FeAl3 [P63/mmc]
functional: DFT (PBEsol)
energy of formation: -0.31 eV/atom
measured: FeAl3 (C2/m): formation enthalpy = -27 kcal/mol (298 K)

MgIn$_{2}$S$_{4}$ (magnesium indium sulfide) [P-3m1]
functional: r2SCAN+rVV10
energy of formation: -1.02 eV/atom

CrCl$_{3}$ (chromium(III) chloride) [P6$_{3}$/mcm]
functional: r2SCAN+U
energy of formation: -1.38 eV/atom
measured: CrCl3 (phase not stated): formation enthalpy = -556.5 kJ/mol (298 K)

actinium technetium oxide Ac$_{2}$TcO$_{4}$ [I4/mmm]
functional: r2SCAN+rVV10
energy of formation: -2.94 eV/atom

lithium lanthanum nickel nitride LiLa$_{2}$Ni$_{2}$N$_{3}$ [Immm]
functional: DFT (r2SCAN)
energy of formation: -0.82 eV/atom

magnesium beryllium scandium oxide MgBeSc$_{2}$O$_{5}$ [P2/m]
functional: DFT (PBE)
energy of formation: -3.12 eV/atom

GdIr2 [Fd-3m]
functional: DFT (PBE)
energy of formation: -0.78 eV/atom
measured: formation enthalpy = -210 kJ/mol, or -0.71 eV/atom (powder, direct synthesis calorimetry)

rubidium platinum oxide Rb$_{2}$PtO$_{2}$ [Immm], treated as non-magnetic
functional: DFT (r2SCAN)
energy of formation: -1.13 eV/atom

intermetallic Nb$_{2}$V$_{3}$Ir [R-3m]
functional: DFT (r2SCAN)
energy of formation: -0.36 eV/atom

cesium tin iodide CsSn$_{2}$I$_{5}$ [Cmmm]
functional: r2SCAN+rVV10
energy of formation: -0.82 eV/atom

Li$_{4}$BiSe$_{2}$Br$_{3}$ [R-3m]
functional: r2SCAN+D4
energy of formation: -1.36 eV/atom

LiBeAs [R3m]
functional: DFT (r2SCAN)
energy of formation: -0.54 eV/atom

AgCoNI$_{3}$ [P-31m]
functional: r2SCAN+U+rVV10
energy of formation: -0.12 eV/atom

cesium rhenium iodide Cs$_{2}$ReI$_{6}$ [Fm-3m]
functional: r2SCAN+rVV10
energy of formation: -0.90 eV/atom

LaPd2O4 [I41/a]
functional: DFT (r2SCAN)
energy of formation: -1.77 eV/atom

Ge(OH)$_{2}$ [P-3m1]
functional: r2SCAN+rVV10
energy of formation: -0.80 eV/atom

intermetallic CsAg [Pm-3m]
functional: r2SCAN+rVV10
energy of formation: 0.14 eV/atom

strontium aluminum phosphide Sr$_{3}$Al$_{2}$P$_{4}$ [C2/c]
functional: DFT (PBE)
energy of formation: -1.02 eV/atom

TlCu2Se2 [I4/mmm]
functional: HSEsol
energy of formation: -0.30 eV/atom
measured: formation enthalpy = -118.6 kJ/mol (298 K, EMF of cells with a Cu+ solid electrolyte)

cesium chromium molybdenum oxide CsCrMo$_{2}$O$_{8}$ [P-3m1]
functional: r2SCAN+U
energy of formation: -2.14 eV/atom

Rb2GeBr6 [Fm-3m]
functional: HSE06+D3
energy of formation: -1.25 eV/atom

LiMgBN2 [I-4m2]
functional: DFT (r2SCAN)
energy of formation: -1.08 eV/atom

intermetallic La$_{3}$TiBi$_{5}$ [P6$_{3}$/mcm]
functional: DFT (r2SCAN)
energy of formation: -0.94 eV/atom

intermetallic LaAgAl$_{2}$ [Cmcm]
functional: DFT (r2SCAN)
energy of formation: -0.42 eV/atom

Ba$_{2}$AlTaO$_{6}$ (barium aluminum tantalate) [Fm-3m]
functional: DFT (r2SCAN)
energy of formation: -3.31 eV/atom

tungsten aluminum silicide W$_{2}$AlSi$_{3}$ [P4mm]
functional: DFT (r2SCAN)
energy of formation: -0.27 eV/atom

Zr2FeH5 [I4/m]
functional: DFT (r2SCAN)
energy of formation: -0.42 eV/atom

lutetium aluminum fluoride LuAlF$_{6}$ [Fm-3m]
functional: hybrid DFT (HSE06)
energy of formation: -3.99 eV/atom

CsAuSe [Cmcm]
functional: DFT (r2SCAN)
energy of formation: -0.89 eV/atom

Ni$_{5}$SnSi$_{3}$P [Cmc2$_{1}$]
functional: DFT (r2SCAN)
energy of formation: -0.43 eV/atom

intermetallic Sr$_{2}$CaZnSn$_{2}$ [Pmc2$_{1}$]
functional: hybrid DFT (HSE06)
energy of formation: -0.60 eV/atom

intermetallic NbPt [Pnma]
functional: DFT (r2SCAN)
energy of formation: -0.54 eV/atom